crystal	symmetry	case	theory	remark	result	measured
KCsGe2As2	P3m1	-	HSE06 hybrid DFT	-	calculated smallest valence-to-conduction band gap at the same k-point 0.674 eV; hole effective mass m_h* harmonically averaged over directions 0.280 m0	-
C18H16Cl2N4O2Te2	P-1	-	rev-vdW-DF2	-	calculated energy gap 1.42 eV	-
Al2Co6BC	R-3m	-	r2SCAN meta-GGA	-	magnetic moment per atom 0.51 Bohr magnetons per atom	-
GaAuTi	P-6m2	-	PET-MAD-S 1.6 (machine-learned potential)	doubtful: it relaxed to a cell whose proportions differ from the given one's by over 8%	bulk modulus B 129 GPa	-
beryllium sulfide (BeS)	P4_2/mnm	-	DFT (PBEsol)	-	formation energy -1.04 eV atom⁻¹	BeS (sphalerite, F-43m): formation enthalpy = -56.1 kcal/mol (powder)
Zn4FeMn	Immm	[100]–[001] shear strain: +3.38%	DFT (PBEsol)	-	mean nearest-neighbor separation 2.456 Å; minimum first-shell distance around Zn 2.373 Å; distance from Zn to its farthest first-shell neighbor 2.762 Å	-
W2HfS8	P-3m1	-	HSE06+D3	doubtful: it relaxed to a cell whose proportions differ from the given one's by over 8%	calculated energy gap 1.46 eV	-
Al3Ga3N4Sb2	P3m1	-	r2SCAN meta-GGA	-	volumetric mass density 5.064 g/cm^3; mean nearest-neighbor separation 2.063 Å; lattice constant a 3.119 Å; length of lattice vector c 22.95 Å; ⟨d_NN⟩ (Sb site, 4-fold coordination) 3.032 Å	-
Zn2Na2AsP	P-4m2	-	SCAN0	-	calculated energy gap 1.97 eV	-
Cu8V	I4/mmm	-	r2SCAN meta-GGA	not the ground state	average volume per atom 11.9 Å³ per atom	-
NbZr2CrN4	I-4m2	↑↓↑↓ spin stacking of (110) planes	OFR2	doubtful: it includes the strain energy of another functional's geometry	total energy with respect to the ferromagnetically initialized calculation 186.3 meV per Cr atom	-
AuLa2LiO2S2	P-4m2	-	DFT (PBEsol)	-	volumetric mass density 6.910 g/cm^3; mean nearest-neighbor separation 2.442 Å; lattice constant a 4.012 Å; length of lattice vector c 8.626 Å; ⟨d_NN⟩ (Au site, 4-fold coordination) 2.531 Å	-
Pd4Mn	P-1	-	SCAN+rVV10	-	magnetic moment per atom 0.00 Bohr magnetons per atom	-
hafnium oxide (HfO2)	Pca2_1	[010]–[001] shear strain: +1.12%	HSE06 hybrid DFT	-	calculated smallest valence-to-conduction band gap at the same k-point 6.352 eV; E_strain 0.417 meV atom⁻¹; shear component of the stress tensor 1.123 GPa	unstrained HfO2 (phase not stated): smallest direct gap = 5.9 eV
MoTa3Se8	Imm2	under uniaxial strain of -0.5% in the [100] direction	r2SCAN+D3(BJ)	-	lattice constant a 3.400 Å; b-axis length 25.84 Å; length of lattice vector c 5.937 Å; volumetric mass density 8.091 g/cm^3; mean nearest-neighbor separation 2.569 Å; minimum first-shell distance around Mo 2.549 Å	-
Ga2AuAgLa	P4/nmm	-	rVV10	-	average volume per atom 22.0 Å³ per atom	-
AlIn5P2As4	P4mm	under uniaxial strain of +1% in the [110] direction	WC	-	N(E) within ~0.4 eV of E_F 0.457 states/eV per atom	-
carbon dioxide (CO2)	P4_2/mnm	at 4 GPa	DFT-LDA	-	VRH shear modulus G 14.63 GPa; Hill-averaged Young's modulus 39.07 GPa; elastic modulus C11 44.77 GPa; elastic modulus C12 36.19 GPa; elastic modulus C13 34.42 GPa	CO2 (solid, Pa-3) at ambient pressure: Young's modulus = 13.12 GPa (80 K)
TaMo2Te6	C2/m	-	r2SCAN+rVV10	-	average volume per atom 26.4 Å³ per atom	-
carbon (C)	R-3m	-	GFN1-xTB (tight binding)	-	average volume per atom 8.6 Å³ per atom	C (Fd-3m): volume = 5.67 Å³/atom (293 K, diffraction)
Al4Ga3As4Sb3	R3m	-	r2SCAN meta-GGA	-	average volume per atom 25.4 Å³ per atom	-
C5H4N2O3S2	P-1	-	rVV10	doubtful	hole effective mass m_h* harmonically averaged over directions 1.864 m0	-
AuV2Ta6	Immm	-	r2SCAN meta-GGA	-	N(E) within ~0.2 eV of E_F 0.848 states/eV per atom	-
W3Fe	Fm-3m	-	r2SCAN meta-GGA	-	magnetic moment per atom 0.54 Bohr magnetons per atom	-
ScNaS2	R-3m	under uniaxial strain of +1.5% in the [11-20] direction	SevenNet-0+D3(BJ) (machine-learned potential)	-	E_strain 1.135 meV atom⁻¹; uniaxial stress (tension positive) 1.252 GPa	-
CaNaAs	F-43m	using the NaCaP cell parameters	DFT-LDA	-	m_e* 0.62 m0	-
FeCoB2	Amm2	-	DFT-LDA	-	N(E) within ~0.4 eV of E_F 0.729 states/eV per atom; spin polarization ratio near the Fermi energy -23.42 %; highest spin magnetic moment among all atomic sites 0.939 μB	-
AlPdNi2	P4/mmm	-	r2SCAN meta-GGA	-	average volume per atom 12.2 Å³ per atom	-
Zr4NO	I4_1md	under uniaxial strain of -1% in the [001] direction	SCAN+rVV10	doubtful: the average over energy may be far from the value at the Fermi level itself, and can even change the other way	N(E) within ~0.4 eV of E_F 0.464 states/eV per atom	-
In5GaP4Sb2	Cm	+1.6% biaxial strain in the (001) plane	PET-OMat-S (machine-learned potential)	-	average volume per atom 29.1 Å³ per atom	-
VHfO4	I-4m2	-	DFT (PBEsol)	-	average volume per atom 12.2 Å³ per atom	-
CaBaTe2	P4/mmm	-	DFT (PBEsol)	-	VRH shear modulus G 20.09 GPa; Hill-averaged Young's modulus 50.68 GPa; elastic modulus C11 60.80 GPa; elastic modulus C12 34.88 GPa; elastic modulus C13 10.49 GPa	-